With r2SCAN, we obtain for Zn₃PbHg₂S₆ in P1, triclinic (lattice parameters set to Zn₃CdHg₂S₆ values) a Hill shear modulus of 11.30 GPa, a Young's modulus (Voigt–Reuss–Hill average) of 32.29 GPa, a VRH Poisson's ratio of 0.429, a longitudinal wave velocity of the polycrystalline aggregate of 3.843 km/s and a polycrystalline transverse sound velocity of 1.356 km/s.
With HSE06, we obtain for K2AgAuTe2 in P-6m2 a bulk modulus B of 27 GPa.
Calculations on LaCu5 in F-43m with BEEF-vdW yield a cell volume per atom of 16.2 Å^3/atom.
Calculations on K₂WF₆ in P6̄2m, hexagonal with PBEsol yield a density of states within about 0.2 eV of the Fermi energy of 1.019 states/eV per atom.
With r2SCAN, we obtain for VCrB₈ in Pmn2₁, orthorhombic (P = 8 GPa) a density of states within about 0.4 eV of the Fermi energy of 0.234 states/eV per atom.
With PBEsol, we obtain for Lu₂Cu₂SrPbTe₆ in Amm2, orthorhombic (remark: doubtful) an ε(0) of 34.4.
Calculations on AlNi₂Cu₅ in C2/m, monoclinic with r2SCAN yield a ρ of 8.401 g/cm^3, a mean nearest-neighbor separation of 2.488 angstrom, a lattice parameter a of 8.110 angstrom, a unit-cell edge length b of 3.542 angstrom, a c-axis lattice parameter of 7.070 angstrom and a lattice angle β of the conventional cell of 115.9 °.
With r2SCAN, we obtain for Mg4CrSTe4 in I-4 a ρ of 3.765 g/cm^3, a mean nearest-neighbor separation of 2.598 angstrom, a lattice parameter a of 10.19 angstrom, a c-axis lattice parameter of 5.874 angstrom and an average distance from the Cr site to its 4 nearest neighbors of 2.716 angstrom.
Calculations on CaCu₂O₃ in Pmmn, orthorhombic (uniaxial [100] strain of +1.5%) with HISS yield a cell volume per atom of 12.2 Å^3/atom.
Calculations on CdBi₂S₄ in R3̄m, rhombohedral (uniaxial [11̄00] strain of +0.75%) with r2SCAN+D3(BJ) yield a hole effective mass (harmonic mean over directions) of 1.426 m0, an energy relative to the unstrained structure of 0.300 meV per atom and a uniaxial normal stress (compression negative) of 0.579 GPa.
With r2SCAN, we obtain for MgVN₂ in R3̄m, rhombohedral (moments aligned ferromagnetically) (remark: doubtful) a c44 of 144.3 GPa, a VRH Poisson's ratio of 0.199, a longitudinal wave velocity of the polycrystalline aggregate of 9.754 km/s, a polycrystalline transverse sound velocity of 5.979 km/s and an elastic Debye temperature θ_D of 937.3 K.
With HLE17, we obtain for a nanosheet of ordered GeSe₀.₅Te₀.₅ (biaxially strained in plane by +1.5%) (remark: doubtful) an E_vac − E_VBM of 5.61 eV.
With PBEsol+DMFT, we obtain for Hf₅MoCo₄ in P4/mmm, tetragonal (sheared by +1.5% between the [100] and [001] axes) a highest long-lived on-site d-electron moment in the paramagnetic (PM) phase of 0.514 μ_B, a largest equal-time local magnetic moment of any d shell of 1.746 μ_B and a quasiparticle mass renormalization of 1.632.
Calculations on Pt7Cu in Fm-3m (+1% biaxial strain in the (001) plane) with PET-OMat-S (machine-learned potential) yield a cell volume per atom of 15.2 Å^3/atom. In experiments on unstrained Pt7Cu (Fm-3m), the volume is 14.77 Å³/atom (diffraction).
With M06-SX, we obtain for SrMoS₄ in I4₁/amd, tetragonal (under biaxial strain of +3% in the (001) plane) a calculated minimum vertical band gap of 2.277 eV.
Calculations on AlB2-type HfB2 in P6/mmm (+1% uniaxial strain along [1-100]) with r2SCAN yield a mean transverse strain ε_trans of -0.148 %.